Q: What does PET-OMAD-S (machine-learned potential) give for TaTiAl2 (space group I4/mmm)?
A: The enthalpy of formation is -0.3 eV atom⁻¹.

Q: What does r²SCAN give for CsCl-type MgRh?
A: The mean carrier speed at the Fermi energy is 7.127 10⁵ m/s and the melting temperature Tm is 1704 K.

Q: What does LDA give for Ba3NAs (space group Pm-3m) (+0.5% uniaxial strain along [111])?
A: The cell volume per atom is 30 Å³ per atom.

Task: estimate the WC result for LiSbS2 (space group Pmmm) (at a pressure of 4 GPa).
Answer: calculated band gap 0.0 eV

Task: estimate the r²SCAN result for Hf2ZrTi2N5 (space group Imm2) ((100) biaxial strain, ε = -1.6%).
Answer: longest Ti–X distance (X = first-shell neighbor) 2.215 angstrom and lattice strain perpendicular to the (100) planes 1.028 %

Task: estimate the LDA result for MoSiC2 (space group P-4m2).
Answer: electronic DOS in a window of about ±0.2 eV centered on the Fermi energy 0.673 states/eV per atom and mean carrier speed at the Fermi energy 3.836 10⁵ m/s

Measurements on BeSe (F-43m) find an electronic permittivity of 6.1.
Q: What does LDA give for B3 beryllium selenide?
A: The mean clamped-ion dielectric constant is 6.132, the static refractive index n(0) averaged over directions is 2.476 and the birefringence (ne − no) is 0.000.

Task: estimate the rev-vdW-DF2 result for TaSi3C2Ge2 (space group P3m1) (at a pressure of 6 GPa).
Answer: cell volume per atom 14 Å³ per atom

When CoSi2 (Fm-3m) is measured, the volume is 12.87 Å³/atom (diffraction).
Q: What does GGA-PBE give for fluorite-type cobalt disilicide?
A: The cell volume per atom is 13 Å³ per atom.

Q: What does PW91 give for TaNbV2O10 (space group Pm) ((100) biaxial strain, ε = +1%)?
A: The calculated minimum direct band gap is 1.713 eV.

Task: estimate the GGA-PBEsol result for TaMo2 (space group I4/mmm) (keeping the WMo2 lattice).
Answer: electronic DOS in a window of about ±0.2 eV centered on the Fermi energy 0.420 states/eV per atom

Task: estimate the GGA-PBEsol result for Cu2FeSiTe4 (space group Fmm2).
Answer: length of lattice vector a 8.310 angstrom, b 8.334 angstrom, lattice constant c 11.71 angstrom, crystal density 5.908 g cm⁻³, nearest-neighbor distance averaged over all atoms 2.536 angstrom and minimum distance from Cu to its nearest neighbors 2.526 angstrom

Task: estimate the GGA-PBE result for Ru2Ni (space group P-3m1).
Answer: crystal density 11.07 g cm⁻³, nearest-neighbor distance averaged over all atoms 2.620 angstrom, length of lattice vector a 2.661 angstrom, lattice constant c 6.382 angstrom and ⟨d⟩ from the Ni site to its 12 NNs 2.645 angstrom

Q: What does GGA-PBEsol give for L12 Co3Pt?
A: The magnetic moment per atom is 1.4 μB per atom.

In the lab, TaAl (phase not stated) shows a band gap of 0 eV (metallic, no gap).
Task: estimate the WC result for TaAl (space group P-6m2).
Answer: calculated band gap 0.0 eV

Task: estimate the GGA-PBEsol result for ScInO3 (space group Cc) (on the lattice of ScBiO3).
Answer: nearest-neighbor distance averaged over all atoms 2.116 angstrom and ⟨d⟩ from the In site to its 4 NNs 2.204 angstrom

Task: estimate the rev-vdW-DF2 result for WMoTe4 (space group P-6m2).
Answer: average electron effective mass 0.46 m₀

Task: estimate the GGA-PBEsol result for cubic BTO.
Answer: relative energy vs. the P63/mmc polymorph -9.80 meV atom⁻¹

Q: What does GGA-PBE give for NiCu2Al (space group F-43m)?
A: The compression modulus is 148 GPa.

Experimentally, unstrained Mn2Sb (Cu2Sb type, P4/nmm) has an ordered moment of 3.9 μB (for Mn, Mn2 site, antiparallel to Mn1).
Task: estimate the r²SCAN result for Cu2Sb-type dimanganese antimonide (+1.5% [001] uniaxial strain).
Answer: electronic DOS in a window of about ±0.4 eV centered on the Fermi energy 0.596 states/eV per atom and maximum atom-resolved spin moment 3.814 Bohr magnetons

Task: estimate the LDA result for SnGe7Si4 (space group P3m1).
Answer: enthalpy of formation 0.1 eV atom⁻¹

Q: What does GGA-PBEsol give for AgCu7O4 (space group P2/m) (+0.75% biaxial strain in the (010) plane)?
A: The longest Cu–X distance (X = first-shell neighbor) is 1.853 angstrom and the lattice strain perpendicular to the (010) planes is -1.313 %.

As measured, SiC (R3m) has a volume of 10.34 Å³/atom (51-layer polytype, diffraction).
Task: estimate the MEAM (force field) result for 51R-silicon carbide.
Answer: cell volume per atom 10 Å³ per atom

Task: estimate the GGA-PBE result for NbW6 (space group Fmmm) (+0.5% uniaxial strain along [001]).
Answer: longest W–X distance (X = first-shell neighbor) 3.255 angstrom and strain averaged over the two transverse directions -0.146 %

Q: What does GGA-PBE give for Ga2SbB3N6 (space group P3m1)?
A: The cell volume per atom is 10 Å³ per atom.

Q: What does PET-OMAD-S (machine-learned potential) give for Y6ScGaN8 (space group P2/m) ((001) biaxial strain, ε = +1.2%)?
A: The cell volume per atom is 14 Å³ per atom.

Task: estimate the GGA-PBEsol result for Cs2AgYCl6 (space group Fm-3m) ((001) biaxial strain, ε = -1%).
Answer: mean clamped-ion dielectric constant 3.339, static refractive index n(0) averaged over directions 1.827 and birefringence (ne − no) -0.011

Q: What does GGA-PBE give for Fe2Ni (space group P-3m1) ((0001) biaxial strain, ε = +1%)?
A: The length of lattice vector a is 2.547 angstrom, the lattice constant c is 6.236 angstrom, the crystal density is 8.077 g cm⁻³, the nearest-neighbor distance averaged over all atoms is 2.520 angstrom, the minimum distance from Ni to its nearest neighbors is 2.520 angstrom and the longest Ni–X distance (X = first-shell neighbor) is 2.547 angstrom.

Q: What does GGA-PBE give for chalcopyrite silver aluminium telluride ((001) biaxial strain, ε = +0.8%)?
A: The wavenumber of the lowest-lying optical phonon at the Brillouin zone centre (negative if imaginary) is 31.19 cm⁻¹.

Task: estimate the GGA-PBEsol result for CoNiCu (space group P3m1) (-1% [1-100] uniaxial strain).
Answer: electronic DOS in a window of about ±0.2 eV centered on the Fermi energy 1.112 states/eV per atom, mean carrier speed at the Fermi energy 2.971 10⁵ m/s, degree of spin polarisation around EF -67.96 % and maximum atom-resolved spin moment 1.625 Bohr magnetons

Task: estimate the SevenNet-l3i5 (machine-learned potential) result for CaPbSn2O6 (space group Pmm2).
Answer: wavenumber of the lowest-lying optical phonon at the Brillouin zone centre (negative if imaginary) 15.71 cm⁻¹

Q: What does LDA give for InAl2Sb3 (space group I-4m2) (remark: without LO-TO splitting)?
A: The highest Γ-point phonon frequency is 332 cm⁻¹.